Band gap, by material and method

### RhSe2 (Pnma)
| source | value | notes |
|---|---|---|
| HSE06 | 0.31 eV | calculated |
| r2SCAN | 0.00 eV | calculated |
| measured | 0.6 eV | optical gap, IrSe2 structure, polycrystal, n-type |

### EuCo2P2 (I4/mmm)
| source | value | notes |
|---|---|---|
| LDA (VWN) | 0.00 eV | calculated |
| HSE06 | 0.00 eV | calculated |
| PBEsol | 0.00 eV | calculated |
| r2SCAN | 0.00 eV | calculated |
| PBE | 0.00 eV | calculated |
| measured | 0 eV | a metal, no gap |

### YbNi4P2 (P42/mnm)
| source | value | notes |
|---|---|---|
| HSE06 | 0.00 eV | calculated |
| r²SCAN+rVV10 | 0.00 eV | calculated |
| PBEsol | 0.00 eV | calculated |
| r2SCAN | 0.00 eV | calculated |
| measured | 0 eV | a metal, no gap |

### Ca2ZnN2 (I4/mmm)
| source | value | notes |
|---|---|---|
| HSE06 | 1.65 eV | calculated |
| PBE | 0.75 eV | calculated |
| mBJ | 1.66 eV | calculated |
| PBEsol | 0.66 eV | calculated |
| GW (G0W0 from r²SCAN) | 1.90 eV | calculated |
| measured | 1.6 eV | optical gap, roughly, an indirect gap, at 300 K, by diffuse reflectance, on a polycrystal |

### Nb2SnC MAX phase (P63/mmc)
| source | value | notes |
|---|---|---|
| PBE | 0.00 eV | calculated |
| LDA | 0.00 eV | calculated |
| PBEsol | 0.00 eV | calculated |
| r2SCAN | 0.00 eV | calculated |
| r²SCAN+rVV10 | 0.00 eV | calculated |
| measured | 0 eV | a metal, no gap |

### ottemannite Sn2S3
| source | value | notes |
|---|---|---|
| GW (G0W0 from r²SCAN) | 1.46 eV | calculated |
| LDA | 0.28 eV | calculated |
| HSE06 | 1.24 eV | calculated |
| r2SCAN | 1.00 eV | calculated |
| PBEsol | 0.40 eV | calculated |
| measured | 1.09 eV | - |

### CsGdZnS3 (Cmcm)
| source | value | notes |
|---|---|---|
| r²SCAN+rVV10 | 3.01 eV | calculated |
| HSE06 | 3.61 eV | calculated |
| measured | 3.7 eV | - |

### Mo3Ru (Pm-3n)
| source | value | notes |
|---|---|---|
| r2SCAN | 0.00 eV | calculated |
| PBEsol | 0.00 eV | calculated |
| WC | 0.00 eV | calculated |
| LDA | 0.00 eV | calculated |
| HSE06 | 0.00 eV | calculated |
| measured | 0 eV | A15, a metal, no gap |